Within PBEsol, In2Sn [Fm-3m] (cell parameters taken from In2Ge) is found to have a min. optical phonon freq. at Γ (imag. as negative) of 114.4 1/cm. barium tetragermanate (BaGe4O9) [P321] (-1.6% isotropic strain within the (11-20) plane) was studied in PBEsol (remark: doubtful: the cell isn't fully relaxed), where its min. optical phonon freq. at Γ (imag. as negative) equals 49.27 1/cm, its ⟨ε∞⟩ equals 3.551 and its n_avg (long-wavelength limit, mean over directions) equals 1.884. Experimentally, unstrained BaGe4O9 (P321) has a refractive index of 1.783 (at 589 nm, along c, polarizing microscope). Within PET-OMat-S (machine-learned potential), MnPdNi5 [Imm2] is found to have a min. optical phonon freq. at Γ (imag. as negative) of 83.74 1/cm. Within SevenNet-l3i5+D3(BJ) (machine-learned potential), MnPtO4 [C2/m] is found to have a min. optical phonon freq. at Γ (imag. as negative) of 146.9 1/cm.